Simulation summary

Q: What does r2SCAN+D3(BJ) give for ClOV (C2/m, No. 12)?
A: The formation enthalpy is -2.10 eV per atom.
In the lab, ClOV (Pmmn) shows a formation enthalpy of -600 kJ/mol (298.15 K).

Task: estimate the DFT-HSE06 result for Sr2ZnCuO4 (strontium zinc copper oxide) (Amm2, No. 38).
Answer: formation enthalpy -1.87 eV per atom

Task: estimate the rVV10 result for BiSSbTe2 (P2/m, No. 10).
Answer: formation enthalpy -0.28 eV per atom

Q: What does r2SCAN+rVV10 give for intermetallic Mn2FePb (F-43m, No. 216) (remark: not the ground state)?
A: The formation enthalpy is 0.35 eV per atom.

Task: estimate the DFT (LDA) result for Na3AlP2 (sodium aluminum phosphide) (Ibam, No. 72) (remark: doubtful: it includes the strain energy of another functional's geometry).
Answer: formation enthalpy -0.53 eV per atom

Task: estimate the r2SCAN+D3(BJ) result for Hf2TaV3C4 (C2).
Answer: formation enthalpy -0.77 eV per atom

Task: estimate the DFT-PBEsol result for intermetallic TaRh (Cmcm, No. 63).
Answer: formation enthalpy -0.44 eV per atom

Q: What does DFT-PBEsol give for Sr2Se3 (I41md)?
A: The formation enthalpy is -1.56 eV per atom.

Task: estimate the DFT-r2SCAN result for Ca2Pd4SiGeBi2 (Amm2).
Answer: formation enthalpy -0.62 eV per atom

Q: What does DFT-PBEsol give for ZrAlN2 (zirconium aluminum nitride) (I41/amd, No. 141)?
A: The formation enthalpy is -1.39 eV per atom.

Q: What does LAK give for AuAlSe2 (gold aluminum selenide) (P2/c, No. 13) (remark: doubtful: it includes the strain energy of another functional's geometry)?
A: The formation enthalpy is -0.58 eV per atom.

Q: What does PET-OMat-S (machine-learned potential) give for S2Se4Sn2Ti (C2/m, No. 12) (remark: doubtful: it includes the strain energy of another functional's geometry)?
A: The formation enthalpy is -0.55 eV per atom.

Q: What does MS1 give for TaW2N3 (tantalum tungsten nitride) (P63mc, No. 186) (remark: doubtful: it includes the strain energy of another functional's geometry)?
A: The formation enthalpy is -0.10 eV per atom.

Task: estimate the DFT-PBEsol result for CdZn6S7 (cadmium zinc sulfide) (R3m, No. 160).
Answer: formation enthalpy -0.79 eV per atom

Task: estimate the MS-B86bl result for TaPd6Zn (P4/mmm).
Answer: formation enthalpy -0.50 eV per atom

Task: estimate the MACE-MPA-0 (machine-learned potential) result for ordered In0.625Al0.375As (Cm, No. 8).
Answer: formation enthalpy -0.32 eV per atom

Q: What does DFT (LDA) give for Y3Sc2InN6 (yttrium scandium indium nitride) (P3m1, No. 156) (remark: doubtful: it includes the strain energy of another functional's geometry)?
A: The formation enthalpy is -1.84 eV per atom.

Task: estimate the rVV10 result for Hf4N4At3Br (Fmm2).
Answer: formation enthalpy -1.52 eV per atom

Task: estimate the MACE-MPA-0 (machine-learned potential) result for ordered Ba0.5Sr0.5O (P4/mmm, No. 123).
Answer: formation enthalpy -2.68 eV per atom

Task: estimate the r2SCAN+D3(BJ) result for ordered Al2Hf0.5Ti0.5O5 (Amm2, No. 38).
Answer: formation enthalpy -3.37 eV per atom

Task: estimate the DFT (LDA) result for K2TlGaSe6 (Cm) (remark: doubtful: it includes the strain energy of another functional's geometry).
Answer: formation enthalpy -0.45 eV per atom

Q: What does DFT-HSE06 give for B2O6SrY (R-3, No. 148)?
A: The formation enthalpy is -2.75 eV per atom.

Task: estimate the WC result for BaAg2Sn2 (I4/mmm).
Answer: formation enthalpy -0.45 eV per atom

Task: estimate the DFT-r2SCAN result for GeHfO3 (R3m, No. 160).
Answer: formation enthalpy -2.74 eV per atom

Task: estimate the DFT-PBEsol result for K2PdF6 (potassium palladium fluoride) (P-3m1, No. 164).
Answer: formation enthalpy -2.13 eV per atom
As measured, K2PdF6 (P-3m1) has a formation enthalpy of -2040 kJ/mol, or -2.349 eV per atom (at 298 K, by solution calorimetry).

Task: estimate the BEEF-vdW result for intermetallic AlLaPtAu (R3m, No. 160).
Answer: formation enthalpy -0.88 eV per atom

Task: estimate the BEEF-vdW result for intermetallic La2Au (Immm, No. 71).
Answer: formation enthalpy -0.35 eV per atom

Task: estimate the rev-vdW-DF2 result for N2O2Pt (R-3m, No. 166).
Answer: formation enthalpy -0.35 eV per atom

Q: What does DFT-PBEsol give for LiInS (lithium indium sulfide) (Cmcm, No. 63)?
A: The formation enthalpy is -0.80 eV per atom.

Q: What does SevenNet-l3i5 (machine-learned potential) give for HfV2C2 (Immm)?
A: The formation enthalpy is -0.68 eV per atom.

Task: estimate the DFT-r2SCAN result for NbTiGe (P-62m).
Answer: formation enthalpy -0.63 eV per atom

Task: estimate the DFT-PBEsol result for YRuPO (P4/nmm).
Answer: formation enthalpy -2.10 eV per atom